With optPBE-vdW, we obtain for Sn2Se3 in C2/m, no. 12 a volume of 27 Å³/atom.

With PBEsol, we obtain for WPd2 in Immm (+1% biaxial strain in the (001) plane) a volume of 15 Å³/atom.

Calculations on BaMgAs2 in P-6m2 with OFR2 yield a volume of 27 Å³/atom.

Calculations on ε-InSe in P-6m2, no. 187 (-2% uniaxial strain along [0001]) with PET-MAD-S 1.6+D3(BJ) (machine-learned potential) yield a volume of 29 Å³/atom.

With LAK, we obtain for MgPd5P in P4/mmm, no. 123 a volume of 16 Å³/atom.

Calculations on spinel Mg2GeO4 (-3% uniaxial strain along [001]) with r2SCAN yield a volume of 10 Å³/atom. In experiments on unstrained Mg2GeO4 (Fd-3m), the volume is 10.01 Å³/atom (diffraction).

Calculations on Ba2PbSnO6 in C2/m, no. 12 with r2SCAN yield a volume of 15 Å³/atom.

With SG4, we obtain for Mg4IrNiIn2 in P-6m2 a volume of 19 Å³/atom.